Computed values

Q: What does r²SCAN give for MoRuIr6Co4 (space group P-1, no. 2) (remark: doubtful)?
A: The average volume per atom is 13.3 A^3/atom.

Task: estimate the HSE result for the (110) face of La3AuS6 (space group P-1, no. 2) (10.7 Å film).
Answer: calculated band gap 1.58 eV

Task: estimate the GGA-PBEsol result for the (110) face of ordered CoGa0.8Al0.2 (space group P4/mmm, no. 123) (4.0 Å film).
Answer: surface energy σ 2.00 J/m²

Task: estimate the HSE12s result for the (110) surface of Ag2BiSbSe4 (space group Imma) (11.4 Å film).
Answer: E_vac − E_CBM 3.68 eV

Q: What does GGA-PBEsol give for TaWMo2C4 (space group P3m1, no. 156)?
A: The electronic DOS in a window of about ±0.4 eV centered on the Fermi energy is 0.344 states/eV per atom.

Q: What does HSE give for the (010) face of ordered Sc0.8Ga0.2N (space group Immm, no. 71) (8.9 Å film)?
A: The calculated smallest valence-to-conduction band gap at the same k-point is 1.666 eV.

Q: What does LDA give for Ba2BiSbO6 (space group C2/m, no. 12)?
A: The average volume per atom is 15.4 A^3/atom.
In the lab, it shows a volume of 15.54 Å³/atom (diffraction).

Task: estimate the BEEF-vdW result for Fe3RuCo2Ni2 (space group Fmm2, no. 42).
Answer: calculated band gap 0.00 eV

Q: What does LDA give for Ge3Si3C8 (space group R3m) (remark: doubtful: it includes the strain energy of another functional's geometry)?
A: The formation enthalpy is 0.36 eV atom⁻¹.

Q: What does AM05 give for a neutral Te vacancy in CuHg2GaTe4 (space group I-4) (32-atom cell, from the pure elements) (remark: doubtful: it includes the strain energy of another functional's geometry)?
A: The formation enthalpy is 1.82 eV.

Task: estimate the PET-OMAD-S (machine-learned potential) result for the (001) surface of FePSe (space group P21/c) (7.9 Å film).
Answer: surface energy σ 0.83 J/m²

Q: What does GGA-PBEsol give for a Sn-for-Se substitution in 1T-PtSe2 (space group P-3m1, no. 164) (1 in 18)?
A: The electronic DOS in a window of about ±0.4 eV centered on the Fermi energy is 0.241 states/eV per atom.

Task: estimate the HSE result for an In-for-Zn substitution (next to 1 S and 3 Te) in CdZn3S2Te2 (space group R3m, no. 160) (1 in 12).
Answer: calculated largest energy gap near the Fermi level 0.541 eV and calculated HOMO-LUMO energy gap ΔEHL 0.000 eV

Q: What does LDA give for a neutral Ag-on-Al antisite (site 1 of 3) in AgCu4Al3 (space group Pmma) (32-atom cell)?
A: The electronic DOS in a window of about ±0.4 eV centered on the Fermi energy is 0.236 states/eV per atom.

Task: estimate the r2SCAN+SOC result for Pd5ZnBi (space group P4/mmm, no. 123).
Answer: electronic DOS in a window of about ±0.4 eV centered on the Fermi energy 0.527 states/eV per atom

Task: estimate the GGA-PBEsol result for a (110) film of ScSbSe (about 11 Å thick (on the ordered crystal's own axes)).
Answer: unit-cell parameter a 5.356 Å, b lattice parameter 9.700 Å, avg. NN distance rNN 2.703 Å and thickness between the outermost atoms 8.202 Å

Task: estimate the r2SCAN+rVV10 result for a neutral Co antisite on the Li site in Na2LiCoH6 (space group P-3m1, no. 164) (60-atom cell).
Answer: total spin moment ms of the cell 2 μ_B and maximum local spin moment 1.592 μ_B

Q: What does HSE give for the (110) surface of NbRh (space group Pmma) (5.1 Å film)?
A: The calculated band gap is 0.00 eV.
Experiment gives bulk NbRh (phase not stated) a band gap of 0 eV (a metal, no gap).

Task: estimate the BEEF-vdW result for Sc8Rh4Co2NiPd (space group P2/m, no. 10) (remark: doubtful: it includes the strain energy of another functional's geometry).
Answer: alloy formation enthalpy from the R-3m parent compounds Sc4Rh2CoPd and Sc4Rh2CoNi 0.096 meV/atom

Task: estimate the r²SCAN result for a neutral vacant Se site in Ba3Cu2Fe2O5Se2 (space group I4/mmm, no. 139) (28-atom cell, from the pure elements) (remark: not the ground state).
Answer: formation enthalpy 3.12 eV

Q: What does HISS give for the (110) face of Fe3Pt2Ni (space group P4/mmm, no. 123) (3.7 Å film)?
A: The magnetic moment is 1.93 μB/atom.

Q: What does HSE give for a neutral vacant Co site in Sc2Co6B (space group Fm-3m, no. 225) (36-atom cell, from the pure elements) (remark: doubtful: it includes the strain energy of another functional's geometry)?
A: The formation enthalpy is -9.32 eV.

Task: estimate the r2SCAN+rVV10 result for the (11-20) face of CuAlSe2 (space group R3m, no. 160) (7.9 Å film).
Answer: VBM depth below vacuum 5.35 eV

Task: estimate the SOGGA11 result for a neutral interstitial F atom in RaFeTeO6 (space group P312, no. 149) (27-atom cell).
Answer: calculated HOMO-LUMO energy gap ΔEHL 0.000 eV